Experimentally, Se (P3121) has a volume of 27.26 Å³/atom (diffraction). When t-elemental selenium is calculated with PET-OMat-S+D3(BJ) (machine-learned potential) (remark: doubtful: it relaxed to a cell whose proportions differ from the given one's by over 8%), the volume is 25.3 Å³ per atom.

We ran SCAN+rVV10 on LaAg2Al2 (I4/mmm) (+0.75% biaxial strain in the (110) plane) and found that its volume is 21.1 Å³ per atom.

Measurements on SrP2O6 (P21/c) find a volume of 13.76 Å³/atom (diffraction). When strontium metaphosphate (C2/m) is calculated with DFT-r2SCAN, the volume is 11.1 Å³ per atom.

We ran MACE-MPA-0 (machine-learned potential) on La3P2S (Immm) and found that its volume is 27.0 Å³ per atom.

When PbZn3Se2Te2 (Cm) is calculated with DFT-r2SCAN, the volume is 28.5 Å³ per atom.

When Sr2CuS3 (Immm) is calculated with DFT-PBEsol, the volume is 22.8 Å³ per atom.

When ordered CaIn0.5Ga0.5As (P4mm) (under an applied pressure of 3 GPa) is calculated with DFT (LDA), the volume is 22.7 Å³ per atom.

We ran DFT-r2SCAN on ordered Sn0.75Si0.25O2 (Immm) and found that its volume is 11.0 Å³ per atom.

We ran PET-OMat-S+D3(BJ) (machine-learned potential) on Rb2Li2CaZnSe4 (C222) and found that its volume is 26.5 Å³ per atom.

When Rh2CuSn (Fm-3m) is measured, the volume is 14.51 Å³/atom (diffraction). We ran DFT-HSE06 on Heusler Rh2CuSn (Fm-3m) and found that its volume is 14.5 Å³ per atom.

We ran DFT-PBEsol on MgZnSi2Sb3P (P1) (-0.8% uniaxial strain along [001]) and found that its volume is 25.8 Å³ per atom.

When RhPt2Ge2 (P-3m1) is calculated with r²SCAN+SOC, the volume is 16.5 Å³ per atom.

When MgLaIrGe2 (I-4m2) is calculated with r²SCAN+SOC, the volume is 19.7 Å³ per atom.

When Rb2MnI5Br (I4mm) is calculated with PET-OMat-S (machine-learned potential), the volume is 40.9 Å³ per atom.

When ordered In0.25Al0.75As (Pmm2) is calculated with DFT-PBEsol, the volume is 24.0 Å³ per atom.

We ran DFT-r2SCAN on NbNi2Si2 (I4/mmm) and found that its volume is 12.8 Å³ per atom.

We ran WC on Sc2HfTe4 (Cmmm) and found that its volume is 27.0 Å³ per atom.

We ran rev-vdW-DF2 on ordered Zn0.5Cd0.5At2 (I-4) ((1+1) SL) and found that its volume is 43.3 Å³ per atom.

We ran SevenNet-l3i5 (machine-learned potential) on LiScSnPbO6 (R3) and found that its volume is 12.5 Å³ per atom.

When Ti4Co7Ni (P2/m) (under an applied pressure of 10 GPa) is calculated with CHGNet 0.3.0 (machine-learned potential), the volume is 11.7 Å³ per atom.

When Sc2MgO4 (R3m) is calculated with r²SCAN+D3(BJ)-ATM, the volume is 12.1 Å³ per atom.

When Ti2TaRe3 (P3m1) is calculated with DFT-r2SCAN, the volume is 15.4 Å³ per atom.

When Mo3S2Te4 (P3m1) is calculated with rVV10, the volume is 23.6 Å³ per atom.

We ran PET-MAD-S 1.6 (machine-learned potential) on BaCdOPo (P63mc) (ε_biax = +1.5% in the (10-10) plane) and found that its volume is 29.5 Å³ per atom.